Simulation summary

When a sheet of Ta4SeTe is calculated with HSEsol, the calculated band gap is 0.00 eV.
We ran PBEsol+D3(BJ) on BaCdC2O6 in R-3m (on the lattice of BaMgC2O6) and found that its calculated band gap is 3.15 eV.
When Janus SnSSe in P3m1 (+3.6% uniaxial strain along [11-20], other dimensions held) is calculated with PBE+D3(BJ), the calculated band gap is 0.54 eV. Measurements on SnSSe (alloy, P-3m1) find a band gap of 1.59 eV (nanostructure, diffuse reflectance).
We ran HSE06@PBE on CsPbI3 in Pm-3m (on the lattice of CsPbBr3) and found that its calculated band gap is 0.60 eV.
When NaBiTi2O6 in C2/m is calculated with HSE06, the calculated band gap is 4.12 eV. In the lab, Na0.5Bi0.5TiO3 (alloy, R3c) shows an optical gap of 3.03 eV (ceramic, direct-gap Tauc plot, UV-visible Tauc plot).
We ran HSE06@PBE on Se2S in C2 (-3% biaxial strain in the (001) plane) and found that its calculated band gap is 1.29 eV.
When B2NAs in P-6m2 is calculated with HSE06@PBE, the calculated band gap is 0.63 eV.
We ran GW (G₀W₀@LDA) on KTaO3 in Pm-3m and found that its calculated band gap is 3.58 eV. Experimentally, it has a band gap of 3.6 eV (perovskite).
We ran PBEsol on MnFe3 in P-6m2 and found that its calculated band gap is 0.00 eV.
When LiMg6GaO8 in P4/mmm (+2% uniaxial strain along [110]) is calculated with HSE06@PBE, the calculated band gap is 4.04 eV.
When Ca3MgF8 in Cmmm is calculated with HSE06@PBE, the calculated band gap is 8.63 eV.
We ran HSE06 on CrMn2Te3 in C2/m and found that its calculated band gap is 0.00 eV.
When Al2B4N5P in Amm2 is calculated with HSE06@PBE, the calculated band gap is 1.73 eV.
When MgCd5Se6 in P3m1 is calculated with HSE06@PBE, the calculated band gap is 1.64 eV.
When TiVO4 in I-4m2 (-2% biaxial strain in the (110) plane) is calculated with PBE, the calculated band gap is 0.00 eV.
When Tl2ClI in Amm2 (-1.5% uniaxial strain along [100]) is calculated with LDA, the calculated band gap is 1.31 eV.
We ran HSE06@PBE on zinc-blende ZnO and found that its calculated band gap is 2.55 eV. Experiment gives ZnO (F-43m) a band gap of 3.27 eV (zinc blende).
We ran HSEsol on In4AlAs3Sb2 in Cm (on the lattice of In4AlP3Sb2) and found that its calculated band gap is 0.57 eV.
When As2Se3 in C2/m (+1.5% biaxial strain in the (100) plane) is calculated with HSE06@PBE (remark: doubtful: the step to a band edge, which was taken from another method's bands, may not hold here), the calculated band gap is 0.91 eV. As measured, unstrained As2Se3 (amorphous) has an optical gap of 1.73 eV (300 K, bulk glass).
We ran PW91 on HfWC2 in R-3m and found that its calculated band gap is 0.00 eV.
When RuIr in P4/mmm (+2.25% shear strain between [001] and [110]) is calculated with r2SCAN, the calculated band gap is 0.00 eV.
We ran PBE on WMo3 in P4/mmm (+1.5% biaxial strain in the (001) plane) and found that its calculated band gap is 0.00 eV.
When ScAlN2 in P4/mmm (+2% biaxial strain in the (110) plane) is calculated with r2SCANh, the calculated band gap is 1.85 eV.
When CrSeTe in P3m1 (+0.75% shear strain between [0001] and [11-20]) is calculated with PBEsol, the calculated band gap is 0.00 eV.
We ran PBEsol on InP3O9 in Cc (-1.5% biaxial strain in the (001) plane) and found that its calculated band gap is 4.74 eV. Measurements on unstrained InP3O9 (phase not stated) find a band gap of 5.6 eV.
When α-Zn3P2 in P42/nmc (+0.8% biaxial strain in the (001) plane) is calculated with PBE, the calculated band gap is 0.25 eV. Experimentally, unstrained Zn3P2 (tetragonal, P42/nmc) has a band gap of 1.5 eV (direct).
When Mg2CdZn3O6 in Pmmm (+0.8% biaxial strain in the (001) plane) is calculated with PBE0@PBE, the calculated band gap is 3.27 eV.
We ran PBEsol on InVO3 in R3c (-2.4% uniaxial strain along [0001]) and found that its calculated band gap is 0.00 eV.
When cubic AlLaO3 in Pm-3m (+1% uniaxial strain along [110]) is calculated with r2SCAN, the calculated band gap is 3.90 eV. In experiments on unstrained AlLaO3 (R-3c), the band gap is 5.6 eV (single crystal, optical measurement).
When Al2SeS in P-6m2 is calculated with GW (G₀W₀@PBE) (remark: doubtful: differences from other cells or methods may come from unequal k-meshes, smearings or other settings), the calculated band gap is 2.12 eV.
When hexagonal InGaO3 in P63/mmc (+1.5% uniaxial strain along [0001]) is calculated with r2SCAN+D3(BJ), the calculated band gap is 2.14 eV. Experimentally, unstrained InGaO3 (β-Ga2O3 type, C2/m) has a band gap of 3.3 eV (approximate).
When GeSi7 in Cm (started as P1) is calculated with r2SCAN0, the calculated band gap is 1.95 eV.